Computed values

According to LDA, zinc-blende BP [F-43m] has a volume of 11 Å³/atom. Measurements on it find a volume of 11.68 Å³/atom (diffraction).
At the PET-OMat-S (machine-learned potential) level, Hf2Zr2NbN5 [I4/mmm] shows a lowest optical phonon at the zone centre (negative if imaginary) of 74.44 cm⁻¹.
According to MACE-MPA-0 (machine-learned potential), CrMn2S3 [C2/m] (remark: without LO-TO splitting) has a highest zone-center phonon of 248 cm-1.
According to PET-MAD-S 1.6 (machine-learned potential), Ba3S2Se [P-6m2] has a volume of 34 Å³/atom.
At the CHGNet 0.3.0 (machine-learned potential) level, gallium arsenide (+2% (110) biaxial strain) shows an energy relative to the unstrained cell of 2.093 meV/atom and a mean in-plane stress, positive in tension of 0.920 GPa.
According to GLLB-SC, tetragonal STO (-2% (001) biaxial strain) (remark: doubtful) has a hole mass (harmonic mean over directions) of 2.061 m_e.
At the GGA-PBE level, HfNi5 [F-43m] (+3% strain applied along the [110] axis) shows a density of 10.40 g/cm³, a mean distance to the nearest neighbour of 2.473 Å, a shortest distance from Ni to its first shell of neighbours of 2.338 Å, a longest distance from Ni to its first shell of neighbours of 2.938 Å and a mean transverse strain of -0.837 %.
At the GGA-PBEsol level, NbRuSi [F-43m] shows a lowest optical phonon at the zone centre (negative if imaginary) of 203.2 cm⁻¹.
According to GGA-PBEsol, HfZr2GeO8 [Imm2] has an electron effective mass of 0.62 m_e.
According to revPBE, LaYB6C6 [R3m] (+2% (0001) biaxial strain) has a density of states within about 0.4 eV of the Fermi level of 0.191 states/eV per atom.
At the GGA-PBE level, NaNbSe2 [P63/mmc] (+2.4% biaxial strain in the (0001) plane, other dimensions held) shows a calculated band gap of 0.5 eV.
At the GGA-PBEsol level, ordered MgS0.5Se0.5 [P-4m2] (-0.8% strain applied along the [001] axis) shows a volume of 24 Å³/atom.
According to SevenNet-l3i5 (machine-learned potential), 2H-AgGaO2 [P63/mmc] has a volume of 13 Å³/atom. When AgGaO2 (Pna21) is measured, the volume is 13.59 Å³/atom (293 K, diffraction).
According to r²SCAN, AgAl3 [P4/mmm] (-3% (001) biaxial strain) has a calculated band gap of 0.0 eV.
According to CHGNet 0.3.0 (machine-learned potential), ZnMn2Te4 [Fd-3m] (-0.75% (111) biaxial strain) has a volume of 28 Å³/atom.
At the RPBE level, face-centered cubic cobalt (non-spin-polarized) shows a volume of 11 Å³/atom. Experimentally, Co (Fm-3m) has a volume of 11.13 Å³/atom (291 K, diffraction).
At the MACE-MPA-0 (machine-learned potential) level, Co3Pd2Si10 [C2/m] shows a bulk modulus of 173 GPa.
According to LAK, K3W2OBr10 [I4/mmm] (remark: doubtful) has a density of states within about 0.4 eV of the Fermi level of 0.602 states/eV per atom.
According to r²SCAN, NbCd3 [Pm-3m] has a bulk modulus of 106 GPa.
According to LDA, Zn2NCl [P3m1] (+2% (0001) biaxial strain) has a volume of 16 Å³/atom.
At the AM05 level, Al3B2P2As3 [R3m] (-2% (11-20) biaxial strain) shows a calculated smallest direct gap of 0.677 eV.
According to GW (G₀W₀@PBE), Ge3As4 [P-43m] (remark: doubtful: the step to a band edge, which was taken from another method's bands, may not hold here) has a calculated band gap of 0.4 eV.
At the GGA-PBEsol level, ordered Hf0.25Zr0.75Se2 [P4/mmm] shows a volume of 23 Å³/atom.
At the GGA-PBE level, a 2D sheet of boron nitride (uniaxial strain εxx = +2.4%, x ∥ shortest lattice vector) shows an energy relative to the unstrained cell of 12.87 meV/atom and a uniaxial stress, positive in tension of 6.243 N/m.